Within r²SCAN+rVV10, a (1 1 0)-oriented cubic W7Tc8 surface in Fm-3m, #225 is found to have a surface energy of 1.94 J/m^2.
20 µm of 3C-AlGa3N4, doped to 9e15 cm⁻³ was studied in VASP (mBJ), where its breakdown voltage (BV) equals 2690 V, its E_crit equals 3.10 MV/cm, its log10 tunneling leakage at breakdown equals -14.1 A/cm² and its electric field at αn = 10⁴ cm⁻¹ equals 3.87 MV/cm.
a (1 1 0)-oriented Heusler Ni2MnSb surface was studied in RPBE, where its ΔE_C (RPBE) equals 2.21 eV, its ΔE_O (RPBE) equals 0.09 eV and its RPBE adsorption energy difference E_ads(C) − E_ads(O) equals 2.12 eV.
Within DFT (r2SCAN), rock-salt NbC in Fm-3m, #225 is found to have a formation energy of -0.64 eV per atom. In the lab, it shows a formation enthalpy of -140.6 kJ/mol (face-centred cubic).
rhombohedral RbKSi2H6 in R-3m, #166 was studied in r²SCAN+U ΔSCF, scaled to measurement, where its predicted lowest 4f → 5d excitation energy of Eu²⁺ equals 2.63 eV.
Within DFT (r2SCAN), a (1 1 0)-oriented fcc Sr surface (same facet, different termination) is found to have a surface energy of 0.45 J/m^2.
Within DFT (r2SCAN), δ-YH2 in Fm-3m, #225 is found to have a volume of 11.7 Å^3/atom. Experiment gives it a volume of 12.02 Å³/atom (diffraction).
the Ag(111)-supported Au layer under an external strain of −2% was studied in RPBE, where its d-band center equals -3.55 eV, its min. ΔEex with the 2nd layer equals -0.05 eV and its dissolution potential U_diss equals 1.55 V.
Within r²SCAN+rVV10, a (0001)-oriented rhombohedral PtTe surface in R-3m, #166 is found to have a surface energy of 0.31 J/m^2.
Within VASP (PBE-TS), SiO2 (ATO, 310 K, 8 bar) (single-component CF4) is found to have a heat released on adsorption of 42.4 kJ mol⁻¹ and an intracrystal diffusional barrier of 1.14 RT.
selenium-doped Al39Ga9N48 subjected to +0.5% strain was studied in HSE (32% exact exchange), where its mixing energy with respect to the strain-free binaries equals 4 meV per cation.
Within r²SCAN+rVV10, monoclinic Li3AlS3 in C2/c, #15 is found to have a computed bandgap energy of 4.65 eV.
La2IrAu in Fm-3m was studied in r²SCAN+rVV10, where its density equals 11.37 g/cm^3, its energy relative to the most stable decomposition products equals 71 meV/atom, its cohesive energy equals 5.70 eV per atom and its density of states at the Fermi level equals 0.67 per eV per atom.
TlF in Pbcm was studied in r²SCAN+rVV10, where its magnetic moment per atom equals 0.00 μB per atom.
cubic RhPb in Pm-3m, #221 was studied in r²SCAN+rVV10, where its magnetic moment per atom equals 0.00 μB per atom.
Within DFT (r2SCAN), sulvanite-type Cu3TaTe4 is found to have a density of 6.91 g/cm^3, an energy relative to the most stable decomposition products of -91 meV/atom and a cohesive energy of 3.92 eV per atom.
Within r²SCAN+rVV10, KPdGe in P4/nmm is found to have a formation energy of -0.36 eV per atom.
Within DFT (PBEsol), orthorhombic RhPtSb in Pnma, #62 is found to have a volume of 16.8 Å^3/atom.
Within DFT (PBE), the H-Si(O)-Si-F surface dimer is found to have a sum of the strain and steric energies of 1.23 eV per dimer and an IP of 5.65 eV.
Within DFT (r2SCAN), Ti4Ge2N3 in P63/mmc is found to have a density of 5.86 g/cm^3, a cohesive energy of 5.93 eV per atom and a density of states at the Fermi level of 0.446 per eV per atom.
Within r²SCAN+rVV10, tetragonal Hg2GeS4 in I-4, #82 is found to have a volume of 23.3 Å^3/atom.
Within DFT (r2SCAN), ThS in Fm-3m is found to have a surface energy of the most stable facet and termination of 0.95 J/m^2 and a work function Φ for the most stable facet and termination of 2.04 eV.
Within hybrid DFT (HSE06), HgIn2Se4 in P-42m is found to have a computed minimum direct band gap of 1.48 eV. Experiment gives HgIn2Se4 (I-4) a band gap of 1.45 eV.
orthorhombic LiSn2N3 in Cmc2_1, #36 was studied in DFT (r2SCAN), where its formation energy equals -0.13 eV per atom.
a (1 1 2)-oriented tetragonal K2Tl2OBr2 surface in I4/mmm, #139 was studied in rev-vdW-DF2 (remark: perhaps lowered by a distortion), where its surface energy equals 0.18 J/m^2.
hexagonal SrAlSi in P-6m2, #187 was studied in DFT (r2SCAN), where its formation energy equals -0.47 eV per atom.
Within hybrid DFT (HSE06), rhombohedral ThNF in R-3m, #166 is found to have a HSE06 bulk modulus of 142 GPa, a shear modulus calculated with the HSE06 hybrid functional of 67 GPa and an elastic modulus E at the HSE06 level of 174 GPa.
SrMgP2O7 in P-1 was studied in r²SCAN+rVV10, where its density equals 3.65 g/cm^3 and its cohesive energy equals 5.74 eV per atom.
Within VASP (PBEsol), the 4H polytype of SiC containing 10^19.9 Al dopant atoms/cm³ after growth at 1600 °C with anion share 1 is found to have a log₁₀ of the free-hole density nh in cm⁻³ of 19.25, an acceptor depth of 0.160 eV and a supersaturation expressed as a chemical potential difference of -0.181 eV.
cubic RbCdAlF6 in F-43m, #216 was studied in DFT (r2SCAN), where its density equals 4.21 g/cm^3, its energy relative to the most stable decomposition products equals 51 meV/atom and its cohesive energy equals 4.39 eV per atom.
ZnTe + 10% CdTe (dopants: Cu 10^16.7/cm³ and O 10^17.4/cm³, growth conditions: 700 °C and anion share 1) was studied in VASP (PBEsol), where its log₁₀ of the free-hole density nh in cm⁻³ equals 18.73, its acceptor depth equals 0.0621 eV, its compensating charge density (log10 of the value in cm⁻³) equals 12.38, its decimal logarithm of the solubility in atoms per cubic centimetre equals 20.27 and its supersaturation expressed as a chemical potential difference equals 0.660 eV.
Within G₀W₀@r²SCAN, tetragonal Cs2MgF4 in I4/mmm, #139 is found to have a smallest direct quasiparticle gap from G0W0 on top of r2SCAN of 10.54 eV and a difference between the direct and fundamental band gaps (G0W0 from r2SCAN) of 0.18 eV.